First-principles data

[DFT (r2SCAN)] Ba₃Tb₂O₅Cl₂ (space group No. 139) (remark: has imaginary modes; without LO-TO splitting): top zone-centre optical mode = 685 1/cm
[DFT (r2SCAN)] BaTb₂PdO₅ (space group No. 127) (remark: without LO-TO splitting): top zone-centre optical mode = 712 1/cm
[DFT (r2SCAN)] RaZnAsF (space group No. 129) (remark: without LO-TO splitting): top zone-centre optical mode = 268 1/cm
[r2SCAN+U+rVV10] K₄MnBr₆ (space group No. 167) (remark: without LO-TO splitting): top zone-centre optical mode = 181 1/cm
[r2SCAN+rVV10] MgCd2ZnTe4 (space group I-4) (remark: without LO-TO splitting): top zone-centre optical mode = 261 1/cm
[DFT (r2SCAN)] triclinic Ag₂Mo₂O₇ (remark: without LO-TO splitting): top zone-centre optical mode = 923 1/cm; vs measured: highest zone-centre phonon 913 cm⁻¹ (powder, Raman)
[DFT (r2SCAN)] SrAg2GeSe2S2 (space group C2) (remark: without LO-TO splitting): top zone-centre optical mode = 380 1/cm
[DFT (r2SCAN)] Sr₂ZnZrS₅ (space group No. 36) (remark: without LO-TO splitting): top zone-centre optical mode = 357 1/cm
[r2SCAN+rVV10] HfTeS₄ (space group No. 12) (remark: has imaginary modes; without LO-TO splitting): top zone-centre optical mode = 325 1/cm
[DFT (r2SCAN)] MgZrPd₂Sb₂ (space group No. 122) (remark: without LO-TO splitting): top zone-centre optical mode = 222 1/cm
[r2SCAN+U+rVV10] rhombohedral CrCl₃ (remark: without LO-TO splitting): top zone-centre optical mode = 378 1/cm
[r2SCAN+rVV10] SrAg₂Te₂ (space group No. 164) (remark: without LO-TO splitting): top zone-centre optical mode = 133 1/cm
[DFT (r2SCAN)] hexagonal La2O3 (space group P-3m1) (remark: without LO-TO splitting): top zone-centre optical mode = 441 1/cm; vs measured: highest zone-centre phonon 408 cm⁻¹ (single crystal, Raman spectroscopy)
[r2SCAN+rVV10] CsBiZnTe₃ (space group No. 63) (remark: without LO-TO splitting): top zone-centre optical mode = 185 1/cm
[DFT (r2SCAN)] ZrFe₄Si₂ (space group No. 58) (remark: without LO-TO splitting): top zone-centre optical mode = 416 1/cm
[r2SCAN+U] KCr(C2O4)2·2H2O (space group C2/m) (remark: without LO-TO splitting): top zone-centre optical mode = 3188 1/cm